{"formula": "orthorhombic NaPtAlO4", "sg": "Imma", "xc": "HSE06", "highest Γ-point phonon frequency without LO–TO splitting (HSE06) [cm-1]": 681, "band strength A of the most intense infrared absorption with the HSE06 hybrid functional [km/mol per formula unit]": 948, "volume-normalised total infrared band strength at the HSE06 level [km/mol per Å³]": 50.79, "strongest IR line intensity normalized to the sum of all IR intensities, calculated with HSE06 [%]": 24, "ν (strongest IR line, HSE06) [cm-1]": 503}
{"formula": "orthorhombic VRe2B", "sg": "Cmcm", "xc": "r²SCAN", "calculated energy band gap [eV]": 0.0}
{"formula": "monoclinic Hg2GeSe4", "sg": "Pc", "xc": "r²SCAN", "high-frequency dielectric constant ε_∞ (r2SCAN)": 9.00}
{"formula": "WO3", "sg": "I41md", "xc": "r²SCAN+U", "theoretical density [g/cm^3]": 5.62, "energy relative to competing phases [meV atom⁻¹]": 35, "lab value": "WO3 (P21/c): density = 7.16 g/cm³ (crystalline, approximate)"}
{"formula": "AgBi5Te2", "sg": "P-3m1", "xc": "r²SCAN+rVV10", "net magnetic moment μ [μ_B/atom]": 0.0}
{"formula": "trigonal ZnGa4Se5", "sg": "P3m1", "xc": "HSE06+D3", "calculated energy band gap [eV]": 1.5}
{"formula": "orthorhombic Ag3AsO4", "sg": "Pmn21", "xc": "HSE06", "calculated energy band gap [eV]": 1.6, "lab value": "Ag3AsO4 (P-43n): band gap = 1.6 eV (powder)"}
{"formula": "AlVO4", "sg": "P-1", "xc": "harmonic phonons in HSE06 (as a correction to r²SCAN's)", "rms vibrational amplitude of vanadium along a single axis at 298 K with the HSE06 hybrid functional [Å]": 0.061, "average vibrational frequency of V (HSE06) [cm-1]": 439}
{"formula": "monoclinic ZnTaMo3O8", "sg": "P21", "xc": "r²SCAN+U", "remark": "the magnetic order is undecided", "net magnetic moment μ [μ_B/atom]": 0.0}
{"formula": "Ag2BeSiO4", "sg": "C2221", "xc": "r²SCAN", "shear modulus G [GPa]": 41, "modulus of elasticity in tension [GPa]": 112}
{"formula": "orthorhombic Li3GaGe2", "sg": "Cmcm", "xc": "r²SCAN+rVV10", "average volume per atom [Å³/atom]": 16}
{"formula": "Ac3Ag3As4", "sg": "I-43d", "xc": "r²SCAN", "compression modulus [GPa]": 68}
{"formula": "rhombohedral Ba2Ag17", "sg": "R-3m", "xc": "r²SCAN+rVV10", "net magnetic moment μ [μ_B/atom]": 0.0}
{"formula": "trigonal Ca2PtInGaAs3", "sg": "P-3m1", "case": "(10-15) face", "xc": "r²SCAN+rVV10", "surface energy γ [J/m²]": 0.9}
{"formula": "MnO2", "sg": "Pbcn", "xc": "r²SCAN+U", "theoretical density [g/cm^3]": 5.28, "energy relative to competing phases [meV atom⁻¹]": 18, "lab value": "MnO2 (polianite, P42/mnm): density = 4.9 g/cm³"}
{"formula": "orthorhombic KCrF3", "sg": "Pnma", "xc": "HSE06", "calculated minimum direct band gap [eV]": 3.83, "theoretical density [g/cm^3]": 3.28, "energy relative to competing phases [meV atom⁻¹]": -1}
{"formula": "orthorhombic MgTe2", "sg": "Pbca", "xc": "HSEsol", "net magnetic moment μ [μ_B/atom]": 0.0}
{"formula": "tetragonal Pd2Ag11Zn7", "sg": "P4/mmm", "case": "(115) face", "xc": "PBEsol", "work function Φ [eV]": 4.7}
{"formula": "NH4In4IBr4", "sg": "P-4", "xc": "r²SCAN", "high-frequency dielectric constant ε_∞ (r2SCAN)": 6.12}
{"formula": "triclinic Fe7TaO12", "sg": "P1", "xc": "r²SCAN", "shear modulus G [GPa]": 74, "modulus of elasticity in tension [GPa]": 196}
{"formula": "Zn2W3O8", "sg": "P63mc", "xc": "r²SCAN", "ΔH_f [eV atom⁻¹]": -2.0}
{"formula": "tetragonal MnRu4Ga2Ge6", "sg": "I4122", "xc": "r²SCAN", "theoretical density [g/cm^3]": 8.82, "energy relative to competing phases [meV atom⁻¹]": 63, "cohesion energy [eV atom⁻¹]": 4.66, "total DOS at the Fermi energy [per eV per atom]": 0.17}
{"formula": "tetragonal MgIn2", "sg": "P4/nmm", "xc": "r²SCAN+rVV10, from the optical spectrum", "plasma frequency of the Drude term [eV]": 8.59}
{"formula": "monoclinic SnMoO2", "sg": "C2/m", "xc": "r²SCAN", "compression modulus [GPa]": 110}